Calculated properties

Experiment gives unstrained Mn3WO6 (Ni3TeO6-type, R3) an ordered moment of 4.4 μB (for Mn, 5 K, neutron powder diffraction).
Q: What does LDA+U+SOC give for Mn3WO6 in R-3 (-1.5% uniaxial strain along [11-20], other dimensions held) (remark: not the ground state)?
A: The maximum site-projected spin moment is 4.549 Bohr magnetons and the largest orbital moment magnitude on any atom is 0.020 Bohr magnetons.

Q: What does AK13 give for monoclinic Mn1 O6 W1 Zn2 in No. 14?
A: The maximum site-projected spin moment is 4.519 Bohr magnetons.

As measured, FeCl3 (R-3) has an ordered moment of 4.3 μB (for Fe, at 4.2 K, by neutron diffraction).
Task: estimate the rev-vdW-DF2 result for molysite (iron(III) chloride) (remark: not the ground state).
Answer: maximum site-projected spin moment 3.825 Bohr magnetons

Task: estimate the DFT-r2SCAN result for Sr3HfTiMnO9 in P3m1.
Answer: maximum site-projected spin moment 2.769 Bohr magnetons

Task: estimate the rVV10 result for triclinic C10H2CuF12O4 in No. 2 (under an applied pressure of 3 GPa).
Answer: maximum site-projected spin moment 0.592 Bohr magnetons

Task: estimate the PBEsol+SOC result for tetragonal Cl1 Pr1 Te1 in No. 129.
Answer: maximum site-projected spin moment 1.932 Bohr magnetons and largest orbital moment magnitude on any atom 1.774 Bohr magnetons

Task: estimate the DFT-PBEsol result for tetragonal Cr1 O6 Sr2 Ta1 in No. 127 (remark: not the ground state).
Answer: maximum site-projected spin moment 2.583 Bohr magnetons and configurational energy (I4/m ordering taken as zero) 33.47 meV atom⁻¹

Task: estimate the DFT-HSE06 result for cubic Lu1 Ni7 O12 in No. 204.
Answer: maximum site-projected spin moment 1.096 Bohr magnetons